DFT results

HSE06 run on Ni2ZnAl2 [P-3m1, No. 164], (0001) face, 4.9 Å slab finished: calculated band gap E_g = 0.00 eV
HSE12 run on InGaTe [P3m1, No. 156] finished: calculated band gap E_g = 0.00 eV
PBEsol run on Pd6CuGa [P4/mmm], neutral Cu vacancy, 32-atom cell finished: electronic density of states near the Fermi level (within about 0.4 eV) = 0.929 states/eV per atom
r2SCAN run on La3Pt4Ge2 [C2/m, No. 12], (010) face, 6.5 Å slab (remark: doubtful: it includes the strain energy of another functional's geometry) finished: surface energy σ = 1.29 J m⁻²
PBEsol run on Sr5Cu2O8 [I4/mmm], neutral Sr vacancy (site 2 of 2), 45-atom cell, from the pure elements finished: defect formation enthalpy ΔH_f = 7.25 eV
HISS run on trigonal BaSi2, neutral nickel interstitial (Ni(i)), supercell of 54 atoms finished: electronic density of states near the Fermi level (within about 0.4 eV) = 0.195 states/eV per atom
MACE-MPA-0 (machine-learned potential) run on Ti6RhNi5 [C2/m, No. 12], (100) face, 12.7 Å slab finished: surface energy σ = 1.83 J m⁻²
PBEsol run on Pd3Cd [P63/mmc, No. 194] finished: lattice parameter a = 5.587 Å, unit-cell parameter c = 4.590 Å, volumetric mass density = 11.56 g cm⁻³, avg. NN distance r_NN = 2.774 Å, Cd–neighbour distance averaged over the 12 closest atoms = 2.803 Å
HSE12 run on Nb3W3Mo2 [Immm, No. 71], (010) face, 9.0 Å slab finished: electronic density of states near the Fermi level (within about 0.2 eV) = 0.416 states/eV per atom
HSE06 run on CaMg6Y2 [P-31m], neutral Mg vacancy, 54-atom cell finished: electronic density of states near the Fermi level (within about 0.4 eV) = 0.701 states/eV per atom
HSE06 run on Ni5GaSe2 [I4/mmm, No. 139], nanosheet, 1 monolayer (remark: doubtful: it includes the strain energy of another functional's geometry) finished: enthalpy of formation = -0.36 eV per atom
r²SCAN+D3(BJ) run on NbV3Te8 [R-3m, No. 166], nanosheet, 1 monolayer finished: avg. NN distance r_NN = 2.729 Å, thickness t measured between outermost atomic centres = 3.503 Å, lattice parameter a = 7.334 Å
r2SCAN run on Ge5Si3C6 [Cm, No. 8] finished: lattice parameter a = 5.568 Å, b-axis length = 3.215 Å, unit-cell parameter c = 19.91 Å
HSE06 run on Cs2AlHF4 [P4/mmm, No. 123] finished: calculated band gap E_g = 5.52 eV
HSE06 run on Pb7S3Se4 [C2/m, No. 12] finished: calculated max. energy gap near E_F = 0.822 eV, calculated occupied-unoccupied gap = 0.822 eV
r²SCAN+SOC run on HfZrGa6 [P4/mmm, No. 123], neutral hafnium antisite on the gallium site (Hf(Ga)) (next to 8 Ga and 4 Zr), supercell of 32 atoms finished: electronic density of states near the Fermi level (within about 0.4 eV) = 0.355 states/eV per atom
r2SCAN run on Fr3YLu2S6 [C2/m, No. 12] (remark: doubtful) finished: CBM effective mass = 0.44 m_e
PBEsol run on CaIrFeGe2 [I-4m2] finished: average volume per atom = 16.9 Å³ per atom
OFR2 run on PdAu3Al [C2/m, No. 12], neutral interstitial gold (Au(i)), relative to the pure elements, supercell of 30 atoms (remark: doubtful: it includes the strain energy of another functional's geometry) finished: defect formation enthalpy ΔH_f = 2.03 eV
r²SCAN+SOC run on Ca3Pt2Rh2Ge4 [C2/m], Si substituting for Ge (3-fold site), 1 in 12 finished: electronic density of states near the Fermi level (within about 0.4 eV) = 0.373 states/eV per atom
AM05 run on In5P3Sb2 [C2], neutral P-on-Sb antisite, 40-atom cell, from the pure elements (remark: doubtful: it includes the strain energy of another functional's geometry) finished: defect formation enthalpy ΔH_f = -0.16 eV
HSE06 run on RbZn2BO3Cl2 [R32, No. 155], cadmium atom occupying a zinc lattice site (Cd(Zn)), doped with 12.5% cadmium finished: calculated max. energy gap near E_F = 5.269 eV, calculated occupied-unoccupied gap = 5.269 eV [lab value: undoped RbZn2BO3Cl2 (R32): optical gap 6.26 eV (UV absorption)]
PBEsol+DMFT run on Sr2TaRuO6 [Fm-3m, No. 225] finished: largest lasting magnetic moment of any d shell in the paramagnetic regime = 0.860 μ_B, highest instantaneous on-site magnetic moment of the d electrons = 1.375 μ_B
PBEsol run on Cr2Pd2AgAu3 [Fmmm, No. 69] finished: net spin moment = 1.03 μ_B/atom